First-principles data

compound, symmetry, case, theory, remark, result, experiment
silica (SiO2), I-43m, "(100) surface plane, terminated by a half-occupied layer of O, with Si beneath, from the bulk band edges", DFT-HSE06, -, CBM depth below vacuum 4.08 eV, SiO2 (amorphous): electron affinity = 0.9 eV (298 K)
AgTi3S6, P-31c, "(0001) surface, ending in half a plane of Ag over 3 S", DFT-r2SCAN, -, E_vac − EF 4.16 eV, -
Y0.5Bi0.5VO4, I41/amd, random alloy, DFT-HSE06, -, calculated Eg 4.20 eV, "undoped Y0.5Bi0.5VO4 (alloy, I41/amd): band gap = 2.7 eV (diffuse reflectance onset)"
hexagonal barium aluminate (10-10), P6_3, "Ba4O4-terminated, with O beneath, from the bulk band edges", DFT-r2SCAN, -, ionisation energy 5.08 eV, -
HfCa6O8, Fm-3m, "La_Ca, growth conditions most conducive to defect formation", r²SCAN with HSE06 band edges, further charges may be stable, defect formation energy with EF halfway between the VBM and CBM -0.82 eV, -
ZnErCsSe3, Cmcm, V_Cs, DD-RSH-CAM, further charges may be stable; 4f levels left out, (0/−) CTL above the VBM 0.18 eV; (0/−) CTL below the CBM 3.46 eV, -
SiS2, P21/c, -, r²SCAN+rVV10 with HSE06 band edges, -, n-type pinning energy below the conduction band minimum -0.39 eV, -
Ba(BF4)2, C2/m, "(001) surface, ending in 2 F over B, from the bulk band edges", DFT-HSE06, -, ionisation energy 11.51 eV, -
GdNbO4, I41/a, "(101) surface, ending in GdO over O", DFT-r2SCAN, -, Δz of surface Gd (positive away from the slab center) -0.27 Å; Δz of surface O (positive away from the slab center) 0.10 Å, -
Cs2NaMnF6, C2/m, "(11-1) surface, ending in Cs over F", r²SCAN+U, -, m_loc of the uppermost Mn sites 3.28 Bohr magnetons, -
RbCd(CO3)F, P-6m2, "(0001) surface, ending in CdCO3 over RbF, from the bulk band edges", DFT-r2SCAN, -, CBM depth below vacuum 3.87 eV, -
ordered PbZr0.2Ti0.8O3, Cmm2, -, r²SCAN with HSE06 band edges, only lower bounds, p-type Fermi-level pinning energy relative to the valence band maximum 0.40 eV; n-type pinning energy below the conduction band minimum 0.77 eV, -
Al12Fe7 (010), P-1, "Al-terminated, with Fe, Al, Al and FeAl beneath", DFT-r2SCAN, -, E_vac − EF 4.38 eV, -
orthorhombic-I hafnium oxide (121), -, "O-terminated, with 4 O beneath, from the bulk band edges", DFT-r2SCAN, -, CBM depth below vacuum 2.72 eV, HfO2 (phase not stated): electron affinity = 2.5 eV
Li2B6O9F2, Cc, O_i, r²SCAN with HSE06 band edges, -, number of unpaired electrons (q = +1) 1; number of unpaired electrons (q = 0) 0.00; number of unpaired electrons (q = -1) 1; number of unpaired electrons (q = -2) 0.00, -
Sr2Rh4Sn3Sb, P-4m2, "(101) surface, ending in 2 Sr over RhSn", DFT-r2SCAN, -, E_vac − EF 2.30 eV, -
xenotime-type lutetium arsenate (101), -, "Lu-terminated, with 2 O beneath, from the bulk band edges", DFT-HSE06, -, CBM depth below vacuum 1.19 eV, -
thallium formate (TlHCO2), Pnna, V_Tl, DFT-HSE06, -, (+/−) CTL above the VBM 1.90 eV; (+/−) CTL below the CBM 2.51 eV, -
tin monosulfide (SnS), Cmc2_1, "(130) surface plane, S-terminated, with Sn beneath, from the bulk band edges", DFT-HSE06, -, CBM depth below vacuum 4.08 eV, "SnS (Pnma): electron affinity = 3.65 eV (single crystal, 300 K, XPS and IPES)"
Ni3O4 (100), Fd-3m, "terminated by a half-occupied layer of Ni, with Ni2O4 beneath", DFT-r2SCAN, -, directionally averaged tensile surface stress 0.0 N/m, -
RhMg4La (001), Pmma, "La-terminated, with 2 Mg beneath", DFT-r2SCAN, -, surface energy σ 1.16 J/m2, -
Bi2LaBaS6 (011), P2_1/c, "S-terminated, with S and Bi beneath", r²SCAN+rVV10, -, surface energy σ 0.75 J/m2, -
LaCuOSe, P4/nmm, F on O's site, r²SCAN with HSE06 band edges, further charges may be stable, (+/0) CTL above the VBM 2.69 eV; (+/0) CTL below the CBM 0.02 eV, -
Ba122 (BaFe2As2), I4/mmm, "(103) surface plane, Fe-terminated, with As beneath", DFT-r2SCAN, -, surface energy σ 0.70 J/m2, -